First-principles data

Ga₂AlP₃ [P3m1], uniaxial strain ε = -1.2% along [11̄00] | HSE06@PBE | theoretical band-gap energy 2.13 eV
HfSnTe₃S [Pm], sheared by +4.5% between the [010] and [100] axes | optB86b-vdW | theoretical band-gap energy 0.00 eV
In₂GaAlP₄ [P3m1], ordered P3m1 structure with 30% unlike-atom pairs | HSE06@PBE | theoretical band-gap energy 1.44 eV; vs experiment: Al0.25Ga0.25In0.5P (alloy, F-43m): band gap 2.25 eV (disordered alloy, at direct-indirect crossover composition)
Li₃AlGa₂S₆, two-dimensional (2D) nanosheet | r2SCAN+rVV10 | theoretical band-gap energy 3.22 eV
In₂PAs [P3m1] | PBE0 | theoretical band-gap energy 1.42 eV
WMo₃S₃Se₅ [P3m1], (0001) biaxial strain, ε = +2.4% | rev-vdW-DF2 | theoretical band-gap energy 0.25 eV
YScAlN₃ [P3m1] | GW (G0W0 from LDA) | theoretical band-gap energy 1.23 eV
CdI2-type cobalt dibromide | r2SCAN+rVV10 | theoretical band-gap energy 1.46 eV; vs experiment: CoBr2 (P-3m1): band gap 3.0 eV (film, 1 layer, scanning tunnelling spectroscopy)